Calculated properties

[r2SCANh] ZnAl2GeN4 in Pm, #6: calculated bandgap energy = 2.9 eV
[GW (G₀W₀@r2SCAN)] rock-salt CsF in Fm-3m, #225: calculated bandgap energy = 8.4 eV [experiment: band gap 9.9 eV]
[r2SCAN+D3(BJ)] Al4P2AsSb in R3m, #160, under 4 GPa: calculated bandgap energy = 0.3 eV
[DFT-r2SCAN] PdRuF6 in R-3, #148, -1% isotropic strain within the (0001) plane: calculated bandgap energy = 0.0 eV
[DFT-r2SCAN] CaC2-III in C2/m: calculated bandgap energy = 2.6 eV
[DFT-HSE06] ScMg3AlO6 in R3m, #160: calculated bandgap energy = 5.4 eV
[DFT-HSE06] SrMg2Bi2 in I4/mmm, +2% biaxial strain in the (001) plane (remark: doubtful: the gap is so narrow that the bands may be crossed or inverted): calculated bandgap energy = 0.1 eV
[DFT-r2SCAN] CsNa2I3 in P-3m1, #164: calculated bandgap energy = 4.1 eV